First-principles data

| Crystal | Space group | Case | Functional | Result | measured |
|---|---|---|---|---|---|
| BaFe2PAs | I4mm | - | DFT (PBEsol) | a 3.832 Å; unit cell dimension c 12.27 Å; density ρ 6.545 g/cc; average nearest-neighbour interatomic distance 2.428 Å; shortest center-to-vertex distance in the Ba coordination polyhedron 3.316 Å; longest Ba bond length in the first coordination shell 4.221 Å | - |
| α-disodium disulfide | - | - | DFT (PBE) | a 7.671 Å; unit cell dimension c 5.383 Å; density ρ 1.999 g/cc; average nearest-neighbour interatomic distance 2.523 Å; shortest center-to-vertex distance in the Na coordination polyhedron 2.860 Å; longest Na bond length in the first coordination shell 2.954 Å | a = 7.629, c = 5.394 Å (X-ray rotation and powder photographs), density = 2.01 g/cm³ (α, Na2O2 type) |
| ordered In0.75Al0.25Sb | Pm | under uniaxial strain of +1% in the [100] direction | DFT (PBE) | a 8.059 Å; cell parameter along the b axis 4.588 Å; unit cell dimension c 15.15 Å; density ρ 5.089 g/cc; average nearest-neighbour interatomic distance 2.799 Å; shortest center-to-vertex distance in the Al coordination polyhedron 2.725 Å | - |
| W3Mo3Co7 | R3m | - | DFT (PBEsol) | a 4.688 Å; unit cell dimension c 25.29 Å; density ρ 12.96 g/cc; average nearest-neighbour interatomic distance 2.461 Å; shortest center-to-vertex distance in the Mo coordination polyhedron 2.612 Å; longest Mo bond length in the first coordination shell 2.999 Å | - |
| A-site-ordered spinel CuGaCr4S8 | - | - | DFT (PBE) | a 9.976 Å; density ρ 3.999 g/cc; average nearest-neighbour interatomic distance 2.334 Å; shortest center-to-vertex distance in the Cr coordination polyhedron 2.371 Å; longest Cr bond length in the first coordination shell 2.441 Å | a = 9.92 Å (A-site-ordered spinel (breathing pyrochlore), 300 K, synchrotron powder XRD) |
| zirconium(III) chloride (ZrCl3) | P63/mcm | - | r²SCAN+D3(BJ) | a 6.347 Å; unit cell dimension c 6.004 Å; density ρ 3.132 g/cc; average nearest-neighbour interatomic distance 2.543 Å; shortest center-to-vertex distance in the Zr coordination polyhedron 2.543 Å; longest Zr bond length in the first coordination shell 2.543 Å | a = 6.384, c = 6.134 Å (powder, Guinier X-ray diffraction); ZrCl3 (hexagonal): density = 3 g/cm³ |
| Gd3RuRh4 | Cmcm | - | PBE+U | a 9.199 Å; cell parameter along the b axis 7.079 Å; unit cell dimension c 9.453 Å | - |
| ordered W0.5Mo0.5O3 | Fm-3m | - | r2SCAN meta-GGA | a 7.601 Å; density ρ 5.683 g/cc; average nearest-neighbour interatomic distance 1.897 Å | - |
| Cr3TaCN3 | P3m1 | +0.8% uniaxial strain along [0001] | DFT (PBEsol) | a 2.756 Å; unit cell dimension c 10.64 Å; density ρ 9.275 g/cc; average nearest-neighbour interatomic distance 2.041 Å; shortest center-to-vertex distance in the N coordination polyhedron 2.016 Å; longest N bond length in the first coordination shell 2.194 Å | - |
| ordered Ge1.5Si1.5N4 | Pm | -2% isotropic strain within the (001) plane | DFT (PBE) | a 7.747 Å; cell parameter along the b axis 2.966 Å; unit cell dimension c 7.961 Å; density ρ 4.286 g/cc; average nearest-neighbour interatomic distance 1.767 Å; shortest center-to-vertex distance in the Si coordination polyhedron 1.735 Å | - |
| tetragonal TlS | I4/mcm | - | DFT-LDA | a 7.582 Å; unit cell dimension c 6.736 Å; density ρ 8.111 g/cc; average nearest-neighbour interatomic distance 2.728 Å | a = 7.77, c = 6.79 Å (TlSe type, normal conditions), density = 7.61 g/cm³ (tetragonal) |
| CaAgZn | C2/m | - | DFT (PBEsol) | a 10.55 Å; cell parameter along the b axis 4.552 Å; unit cell dimension c 7.208 Å; density ρ 5.581 g/cc; average nearest-neighbour interatomic distance 2.779 Å; cell angle beta (conventional cell) 132.8 degrees | - |
| ScTaIn2As2 | F222 | +2.25% isotropic strain within the (001) plane | DFT (PBEsol) | a 5.439 Å; cell parameter along the b axis 9.324 Å; unit cell dimension c 9.237 Å; density ρ 8.584 g/cc; average nearest-neighbour interatomic distance 2.787 Å; shortest center-to-vertex distance in the As coordination polyhedron 2.787 Å | - |
| Ga5AlN6 | Cm | - | DFT (PBEsol) | a 11.68 Å; cell parameter along the b axis 3.170 Å; unit cell dimension c 7.529 Å; density ρ 5.674 g/cc; average nearest-neighbour interatomic distance 1.927 Å; cell angle beta (conventional cell) 105.2 degrees | - |
| LaScTa2O8 | Cm | -1% isotropic strain within the (001) plane | DFT (PBEsol) | a 14.80 Å; cell parameter along the b axis 3.857 Å; unit cell dimension c 5.530 Å; density ρ 7.105 g/cc; average nearest-neighbour interatomic distance 1.974 Å; shortest center-to-vertex distance in the La coordination polyhedron 2.393 Å | - |
| K2PbSnF6 | P4/mmm | - | r2SCAN meta-GGA | a 4.729 Å; unit cell dimension c 9.428 Å; density ρ 4.081 g/cc; average nearest-neighbour interatomic distance 2.528 Å | - |